Ba3 Mg1 O6 Rh1 (R-3c, No. 167) | r²SCAN | shear modulus: 49.5 GPa | Young's modulus: 129 GPa | Poisson ratio: 0.30 | density: 6.28 g/cm³ | hydrostatic bulk modulus: 108 GPa | universal anisotropy index: 0.41
Ag2 Hg7 I6 P8 (C2/m, No. 12) | r²SCAN+rVV10 | shear modulus: 20.0 GPa | Young's modulus: 53.4 GPa | Poisson ratio: 0.33 | density: 7.31 g/cm³ | hydrostatic bulk modulus: 52.9 GPa | universal anisotropy index: 0.82
Al1 Cu2 Pt1 Sc4 (R-3m, No. 166) | r²SCAN | shear modulus: 42.8 GPa | Young's modulus: 113 GPa | Poisson ratio: 0.32 | density: 6.17 g/cm³ | hydrostatic bulk modulus: 102 GPa | universal anisotropy index: 0.60
erbium oxyfluoride (ErOF) (R-3m, No. 166) | r²SCAN | shear modulus: 75.5 GPa | Young's modulus: 196 GPa | Poisson ratio: 0.30 | density: 8.91 g/cm³ | hydrostatic bulk modulus: 159 GPa | universal anisotropy index: 0.67 [experiment: ErOF (phase not stated): density 8.65 g/cm³]
La1 Pd3 S4 (Pm-3n, No. 223) | r²SCAN | shear modulus: 35.8 GPa | Young's modulus: 96.7 GPa | Poisson ratio: 0.35 | density: 6.28 g/cm³ | hydrostatic bulk modulus: 108 GPa | universal anisotropy index: 0.01
BaMg4Sn8 (I4/mmm) | r²SCAN | shear modulus: 5.3 GPa | Young's modulus: 15.3 GPa | Poisson ratio: 0.44 | density: 5.66 g/cm³ | hydrostatic bulk modulus: 43.8 GPa | universal anisotropy index: 2.2
γ-indium(III) selenide | r²SCAN+rVV10 | shear modulus: 13.8 GPa | Young's modulus: 35.5 GPa | Poisson ratio: 0.29 | density: 5.37 g/cm³ | hydrostatic bulk modulus: 27.6 GPa | universal anisotropy index: 0.05 [experiment: bulk modulus 28.2 GPa (powder, synchrotron X-ray diffraction to 3 GPa); In2Se3 (orthorhombic): density 5.67 g/cm³]
Ti3Ni3Ge2Si (P-62m) | r²SCAN | shear modulus: 93.9 GPa | Young's modulus: 239 GPa | Poisson ratio: 0.27 | density: 6.78 g/cm³ | hydrostatic bulk modulus: 177 GPa | universal anisotropy index: 0.25
Ti2 Zn3 (I4/mmm, No. 139) | r²SCAN | shear modulus: 68.5 GPa | Young's modulus: 171 GPa | Poisson ratio: 0.25 | density: 6.45 g/cm³ | hydrostatic bulk modulus: 113 GPa | universal anisotropy index: 0.87
Bi2 Sr2 Zn1 (Pbcm, No. 57) | r²SCAN+rVV10 | shear modulus: 23.1 GPa | Young's modulus: 56.6 GPa | Poisson ratio: 0.23 | density: 6.55 g/cm³ | hydrostatic bulk modulus: 34.3 GPa | universal anisotropy index: 0.04
Nd1 O8 Rb1 W2 (C2/c, No. 15) | r²SCAN | shear modulus: 45.7 GPa | Young's modulus: 118 GPa | Poisson ratio: 0.29 | density: 7.14 g/cm³ | hydrostatic bulk modulus: 93.1 GPa | universal anisotropy index: 0.48
Mo8 Nb3 V1 (Immm, No. 71) | r²SCAN | shear modulus: 102 GPa | Young's modulus: 269 GPa | Poisson ratio: 0.31 | density: 9.51 g/cm³ | hydrostatic bulk modulus: 241 GPa | universal anisotropy index: 0.37
Pr2Mo4O15 (P-1) | r²SCAN | shear modulus: 20.5 GPa | Young's modulus: 54.6 GPa | Poisson ratio: 0.33 | density: 4.59 g/cm³ | hydrostatic bulk modulus: 50.5 GPa | universal anisotropy index: 1.8
Cu3 Ir1 Mg4 (P4/mmm, No. 123) | r²SCAN | shear modulus: 33.3 GPa | Young's modulus: 89.1 GPa | Poisson ratio: 0.34 | density: 6.63 g/cm³ | hydrostatic bulk modulus: 92.8 GPa | universal anisotropy index: 9.0
orthorhombic perovskite CaCoO3 (Pnma, No. 62) | r²SCAN+U | shear modulus: 62.9 GPa | Young's modulus: 162 GPa | Poisson ratio: 0.28 | density: 4.53 g/cm³ | hydrostatic bulk modulus: 118 GPa | universal anisotropy index: 0.50
Ni1 O8 S2 (R3, No. 146) | r²SCAN+U | shear modulus: 14.0 GPa | Young's modulus: 34.6 GPa | Poisson ratio: 0.23 | density: 2.74 g/cm³ | hydrostatic bulk modulus: 21.7 GPa | universal anisotropy index: 0.19